DFT results

- ordered In2Se2.5S0.5 (Cm), +1.2% uniaxial strain along [010]: HSE06+D3(BJ) volume 24 Å³ per atom
- HfZnSc2O6 (R3): r2SCAN volume 12 Å³ per atom
- half-Heusler IrNbGe (F-43m), -3% uniaxial strain along [111]: TM (remark: doubtful: the cell isn't fully relaxed) volume 17 Å³ per atom [expt.: unstrained IrNbGe (Pnma): volume 15.52 Å³/atom (diffraction)]
- TiGeO4 (P-421m): r2SCAN+rVV10 volume 10 Å³ per atom